Simulation summary

Q: What does r2SCAN+SOC give for Ba2Zn4Al2SiGe (Amm2) (-2.25% uniaxial strain along [001], other dimensions held)?
A: The calculated energy band gap is 0.00 eV.

Task: estimate the MN15-L result for Al1 K1 S2 (I-42d) (in the KAlSe2 lattice).
Answer: calculated energy band gap 3.69 eV

Q: What does DFT-HSE06 give for Ca2 In1 O6 Sb1 (C2/m) (+1.6% biaxial strain parallel to (100))?
A: The calculated energy band gap is 3.73 eV.
In the lab, unstrained Ca2 In1 O6 Sb1 (P21/c) shows a band gap of 4.5 eV (powder, diffuse reflectance).

Q: What does DFT (LDA) give for Be1 Br3 I1 Zn1 (P1)?
A: The calculated energy band gap is 3.58 eV.

Q: What does r2SCANh give for In2 S1 Sb2 Se1 Te4 (Cm)?
A: The calculated energy band gap is 0.61 eV.

Task: estimate the HISS result for alpha-gallium oxide (R-3c) (-3.6% biaxial strain parallel to (10-10)).
Answer: calculated energy band gap 6.10 eV
In experiments on unstrained Ga2O3 (α, corundum, R-3c), the band gap is 5.1 eV.

Q: What does DFT (LDA) give for Li2H4O2BrI (Pmm2)?
A: The calculated energy band gap is 3.55 eV.

Task: estimate the HSE06+D3(BJ) result for F1 In1 Se1 (C2/m).
Answer: calculated energy band gap 1.98 eV

Q: What does DFT-PBEsol give for Bi1 Ge1 Nd1 (Cmcm)?
A: The calculated energy band gap is 0.00 eV.

Q: What does DFT-r2SCAN give for Ba2 Co1 N1 Zn1 (P4/mmm)?
A: The calculated energy band gap is 0.00 eV.

Task: estimate the vdW-DF3-opt1 result for Ag2 Hg1 S3 Se1 Sn1 (Cm).
Answer: calculated energy band gap 0.00 eV

Q: What does DD-r2SCANH give for Cu2CdSiSTe2Se (Cm) (+1.2% shear strain between [100] and [010])?
A: The calculated energy band gap is 1.31 eV.

Q: What does DFT-HSE06 give for Ta5 V1 (Cmmm)?
A: The calculated energy band gap is 0.00 eV.

Task: estimate the DFT-HSE06 result for Al1 C1 N1 Si1 (P3m1) (-0.8% axial strain in the [11-20] direction).
Answer: calculated energy band gap 4.42 eV

Task: estimate the rev-vdW-DF2 result for Cr4 In1 (P-1).
Answer: calculated energy band gap 0.00 eV

Q: What does DFT-PBEsol give for Ga3 Ru2 Sr1 (P6/mmm)?
A: The calculated energy band gap is 0.00 eV.